Task: estimate the PBEsol result for CsCl-type InLa.
Answer: volume per atom 30 A^3/atom

Q: What does MS0 give for ScRh$_2$NiB (P4/mmm)?
A: The enthalpy of formation is -0.7 eV/atom.

Q: What does PBEsol give for Co2AlSi2 (P-3m1)?
A: The volume per atom is 12 A^3/atom.

Task: estimate the LAK result for Mg$_2$HfGeSe$_6$ (R3) (remark: doubtful: it includes the strain energy of another functional's geometry).
Answer: enthalpy of formation -0.9 eV/atom

Task: estimate the SevenNet-l3i5 (machine-learned potential) result for LaLuAg$_2$Cu$_2$Zn$_6$ (Imm2) ((010)-plane biaxial strain: +1.6%).
Answer: softest optical mode frequency at q = 0 (negative if unstable) 35.19 cm^-1

Task: estimate the r2SCAN+D3(BJ) result for AsAt3 (R-3) (at 3 GPa) (remark: without LO-TO splitting).
Answer: highest Γ-point phonon frequency 188 cm^-1

Task: estimate the MACE-MPA-0 (machine-learned potential) result for Ag$_6$BiSb (Pmm2).
Answer: modulus of rigidity (Hill average) 14.56 GPa, Young's modulus (Voigt–Reuss–Hill average) 40.75 GPa, maximum zone-centre phonon frequency ω$_{max}$ of the modelled cell 118.2 cm^-1, mixing enthalpy with respect to Pmmn Ag$_3$Sb and Pmmn Ag$_3$Bi 6.508 meV/atom, Hill-averaged Poisson ratio 0.399 and longitudinal acoustic velocity (polycrystalline average) 2.974 km/s

Q: What does HSE06 give for HfAuIn (F$\bar{4}$3m) ((001)-plane biaxial strain: +2%)?
A: The computed lowest direct band-gap energy E$_{dir}$ is 1.032 eV.

Task: estimate the PET-OMat-S (machine-learned potential) result for Zr$_5$Ir (Cmmm) (using the Nb$_5$Ir cell parameters) (remark: without LO-TO splitting).
Answer: highest Γ-point phonon frequency 239 cm^-1

Task: estimate the PBEsol result for lead thiosilicate (Ama2).
Answer: volume per atom 24 A^3/atom
Measurements on Pb2SiS4 (P21/c) find a volume of 24.43 Å³/atom (diffraction).

Q: What does r2SCAN give for Ga$_2$AlSbTe$_3$ (Cm)?
A: The effective mass of electrons is 0.21 m0.

Q: What does PBEsol give for NaSrP (F$\bar{4}$3m) (remark: without LO-TO splitting)?
A: The highest Γ-point phonon frequency is 210 cm^-1.

Task: estimate the HSE06 result for BaPdGe$_2$ (R$\bar{3}$m).
Answer: average DOS within approximately ±0.2 eV of the Fermi level 0.302 states/eV per atom and ⟨v$_F$⟩ 6.530 10⁵ m/s

Q: What does revTPSS give for In$_2$GaAlN$_4$ (P$\bar{4}$2m)?
A: The computed lowest direct band-gap energy E$_{dir}$ is 0.664 eV.

Q: What does PBEsol give for YHfNO$_2$ (I2$_1$2$_1$2$_1$)?
A: The direction-averaged hole mass m$_h$ (harmonic mean) is 0.973 m0, the modulus of rigidity (Hill average) is 61.52 GPa, the Young's modulus (Voigt–Reuss–Hill average) is 167.0 GPa, the Hill-averaged Poisson ratio is 0.357, the longitudinal acoustic velocity (polycrystalline average) is 5.836 km/s and the isotropic aggregate V$_S$ is 2.752 km/s.

Q: What does HSE06 give for LaAgSi (I4$_1$md) ((001)-plane biaxial strain: -1.2%)?
A: The softest optical mode frequency at q = 0 (negative if unstable) is 65.94 cm^-1.

Q: What does PBEsol+SOC give for TaZnGaGe (I-4m2)?
A: The average DOS within approximately ±0.2 eV of the Fermi level is 0.407 states/eV per atom and the ⟨v$_F$⟩ is 4.192 10⁵ m/s.

Q: What does r2SCAN give for La$_5$YAu$_4$In$_2$ (I4mm)?
A: The calculated density is 9.056 g/cc, the average nearest-neighbour interatomic distance is 3.231 angstrom, the unit cell dimension a is 5.324 angstrom, the cell parameter along the c axis is 23.30 angstrom and the In-site bond length averaged over the 14 nearest neighbours is 3.567 angstrom.

Task: estimate the PBEsol result for In$_3$GaAl$_2$As$_6$ (P$\bar{4}$m2).
Answer: volume per atom 25 A^3/atom

Task: estimate the r2SCAN result for VWRhAu (Pmmm).
Answer: volume per atom 15 A^3/atom

Q: What does SOGGA give for LiCuAl$_2$O$_4$ (R$\bar{3}$m) (2/2 SL)?
A: The volume per atom is 10 A^3/atom.

Q: What does DSH+SOC give for barium hexafluorosilicate (Fm$\bar{3}$m)?
A: The computed band gap E$_g$ is 14.0 eV.

Task: estimate the PET-OMAD-S (machine-learned potential) result for SbAsN$_6$ (R3) ([11$\bar{2}$0] axis strained uniaxially by +1%).
Answer: elastic strain energy 0.208 meV/atom and applied uniaxial stress (σ > 0 for tension) 0.737 GPa

Task: estimate the PBEsol+D3 result for NaAuC$_2$ (P4/mmm).
Answer: volume per atom 17 A^3/atom